With GGA-PBEsol, we obtain for HfN in Fm-3m (in the InN lattice) a second-order elastic constant C44 of 108.0 GPa, a ν_H of 0.219, a polycrystalline longitudinal sound velocity of 5.228 km/s, a transverse acoustic velocity v_T in polycrystalline form of 3.137 km/s and a Debye temperature Θ_D from the average sound velocity of 444.3 K. Experiment gives unstrained HfN (Fm-3m) a C44 of 150 GPa (295 K, neutron scattering). Experiment gives unstrained HfN (NaCl type, Fm-3m) a Debye temperature of 291 K (298 K, diffraction, X-ray Debye-Waller factors). Experiment gives unstrained HfN (cubic, Fm-3m) a Poisson's ratio of 0.25.

Calculations on TaMo2CN2 in P-6m2 with GGA-PBEsol yield a bulk modulus B_0 of 372 GPa.

Calculations on Cr2MnPt3Ni2 in Cmmm with GGA-PBEsol (remark: not the ground state) yield a spin polarization ratio near the Fermi energy of 29.39 %.

With GGA-PBEsol, we obtain for PtPb4 in P4/nbm (at a pressure of 3 GPa) a volume strain ε_V of -4.447 %.

With rev-vdW-DF2, we obtain for W3O5Se4 in Amm2 (at a pressure of 0.5 GPa) a maximum distance from W to its first-shell neighbors of 1.951 Å and a volume strain ε_V of -1.577 %.

Calculations on tetragonal PbTiO3 in P4mm (under uniaxial strain of +1.6% in the [110] direction) with GW (G₀W₀@LDA) yield a calculated E_g (direct) of 3.495 eV.

With GGA-PBEsol, we obtain for Sr2OCl2 in Cmmm (remark: doubtful) a directional harmonic mean hole mass ⟨1/m_h*⟩⁻¹ of 1.921 mₑ.

With Stillinger-Weber (force field), we obtain for Cd2HgTe3 in I-4m2 ((001) plane strained biaxially by -2.4%, remaining dimensions unchanged) (remark: without LO-TO splitting) an ω_max(Γ) of 208 cm-1.